DFT results

NiRhCo8 in P4/m was studied in PBEsol+DMFT, where its maximum PM-phase persistent d-shell moment equals 0.918 μ_B, its largest instantaneous d-shell magnetic moment equals 1.666 μ_B and its quasiparticle mass renormalisation equals 2.431.
Cd2Si2PAs3 in C2 was studied in r2SCAN, where its heat of formation equals -0.2 eV per atom.
Within vdW-DF-C09, YLu3S8 in P1 is found to have a conduction-band effective mass of 0.37 m_0.
Within r2SCAN, MgAgIn in F-43m is found to have a K0 of 59 GPa.
RhPt3 in Pmmm was studied in r2SCAN, where its lattice parameter along the a axis equals 2.763 Å, its b-axis lattice constant equals 3.903 Å, its lattice parameter c equals 5.529 Å, its density equals 19.17 g/cm^3 and its avg. NN distance rNN equals 2.733 Å.
EuPdGe3 in I4mm (on the lattice of EuNiGe3) was studied in PBEsol+U+SOC, where its net magnetization equals 1.4 μB/atom.
ScGe2SbSe5 in P3m1 was studied in rVV10, where its cell volume per atom equals 26 Å³/atom.
CaLaRu2Sn2 in P4mm (+1.5% biaxial strain in the (001) plane) was studied in MACE-MPA-0 (machine-learned potential) (remark: without LO-TO splitting), where its highest phonon wavenumber at q = 0 (without LO–TO splitting) equals 179 cm-1.
W6AlSi in Pm-3 was studied in HSE06, where its heat of formation equals -0.1 eV per atom.
Co3Ga2Ge in Cmmm was studied in r2SCAN (remark: without LO-TO splitting), where its highest phonon wavenumber at q = 0 (without LO–TO splitting) equals 265 cm-1.
CsCl-type RuSi in Pm-3m (shear strain of +2.25% between the [110] and [001] directions) was studied in HISS, where its electronic density of states near the Fermi level (within about 0.2 eV) equals 0.121 states/eV per atom, its strain energy equals 1.819 meV atom⁻¹ and its shear stress τ equals 2.165 GPa.
Within r2SCAN, ordered Sn0.5Si0.5O2 in Cmmm (ε_biax = +1% in the (010) plane) is found to have a strain energy of 4.390 meV atom⁻¹ and a mean in-plane normal stress in the tension-positive convention of 7.388 GPa.
SrLaAg2Sb2 in P-3m1 was studied in r2SCAN (remark: without LO-TO splitting), where its highest phonon wavenumber at q = 0 (without LO–TO splitting) equals 165 cm-1.
Within PBEsol, Sn4Si3C in P3m1 (ε_biax = +1.5% in the (0001) plane) (remark: without LO-TO splitting) is found to have a highest phonon wavenumber at q = 0 (without LO–TO splitting) of 529 cm-1.
Within HSE06, Mg4ZnHgO6 in C2/m is found to have a calculated bandgap of 2.7 eV.
L12 Fe3Ga ((001) biaxial strain, ε∥ = +2%, ε⊥ = 0) was studied in r²SCAN+SOC, where its net magnetization equals 1.8 μB/atom.
Ba4PtPd in C2/m was studied in PET-OMat-S (machine-learned potential), where its cell volume per atom equals 47 Å³/atom.
TiPt2Se4Te2 in P-3m1 (+1% [11-20] uniaxial strain) was studied in r²SCAN+D3(BJ), where its electronic density of states near the Fermi level (within about 0.2 eV) equals 0.300 states/eV per atom, its DOS spin polarization near EF equals 64.61 %, its maximum site-projected spin moment equals 0.282 μ_B, its strain energy equals 0.779 meV atom⁻¹ and its uniaxial tensile stress (negative in compression) equals 1.050 GPa.
HfRhPtPd in Pmmm was studied in HSE06, where its electronic density of states near the Fermi level (within about 0.2 eV) equals 0.596 states/eV per atom and its Fermi-surface average of vF equals 4.087 10⁵ m/s.
HfTa3CN3 in P3m1 was studied in PBEsol (remark: without LO-TO splitting), where its highest phonon wavenumber at q = 0 (without LO–TO splitting) equals 724 cm-1.
Within PBEsol, La2GaSi2 in P4/mbm is found to have a single-crystal elastic constant C44 of 71.30 GPa, a VRH Poisson's ratio of 0.241, a vL (polycrystal) of 4.528 km s⁻¹, a polycrystalline transverse sound velocity of 2.646 km s⁻¹ and an elastic-constant Debye temperature TD of 306.8 K.
Within PBEsol, Cu2CdGeTe4 in I-42m (at 2 gigapascals) is found to have a softest optical mode frequency at q = 0 (negative if unstable) of 36.23 cm-1.
Within HSE06+D3(BJ), 3R-WS2 in R3m (uniaxial ε_[1-100] = +2.4%, ε⊥ = 0) is found to have a calculated bandgap of 1.5 eV. Measurements on unstrained WS2 (3R, R3m) find an optical gap of 2.07 eV.
Within PBEsol, TaNb2C3 in P-6m2 is found to have a single-crystal elastic constant C33 of 737.1 GPa, a single-crystal elastic constant C44 of 58.39 GPa, a VRH Poisson's ratio of 0.324, a vL (polycrystal) of 6.775 km s⁻¹, a polycrystalline transverse sound velocity of 3.458 km s⁻¹ and an elastic-constant Debye temperature TD of 513.6 K.
Within LDA, Sc2ZnAl3 in R-3m (+1.5% biaxial strain in the (0001) plane) is found to have a calculated bandgap of 0.0 eV.
ScGaAl2N4 in P-42m (-3% [001] uniaxial strain) was studied in PBEsol on HSE06 bands with spin–orbit coupling, where its μn (directional avg., T = 300 K) equals 322.1 cm²/Vs, its electron mobility parallel to the applied stress at 300 K equals 327.0 cm²/Vs and its electron mobility μe at 300 K averaged over directions normal to the stress axis equals 319.7 cm²/Vs.
Within AM05, CaZnO2 in P4/mmm (remark: doubtful: the cell and its end members may not have kept one structure) is found to have an energy of mixing ΔE_mix (reference states: CaO and ZnO, both in space group Fm-3m) of 108.7 meV atom⁻¹.
Ti3Ag in Pm-3n (ε_biax = -1% in the (001) plane) was studied in r2SCAN, where its cell volume per atom equals 17 Å³/atom. In the lab, unstrained Ti3Ag (P4/mmm) shows a volume of 17.31 Å³/atom (diffraction).
CsAg3Se2 in P-3m1 was studied in PBEsol (remark: without LO-TO splitting), where its highest phonon wavenumber at q = 0 (without LO–TO splitting) equals 271 cm-1.
Within r²SCAN+D3(BJ), Sb3AlSe2S2Te2 in Cm is found to have a softest optical mode frequency at q = 0 (negative if unstable) of 38.32 cm-1.
BaMn2PbGe in Cmcm was studied in optB88-vdW (remark: not the ground state), where its electronic density of states near the Fermi level (within about 0.4 eV) equals 0.853 states/eV per atom, its DOS spin polarization near EF equals -15.86 % and its maximum site-projected spin moment equals 3.198 μ_B.
L10 CoPt in P4/mmm (-1.2% [110] uniaxial strain) was studied in LAK, where its cell volume per atom equals 14 Å³/atom. As measured, unstrained CoPt (P4/mmm) has a volume of 13.34 Å³/atom (diffraction).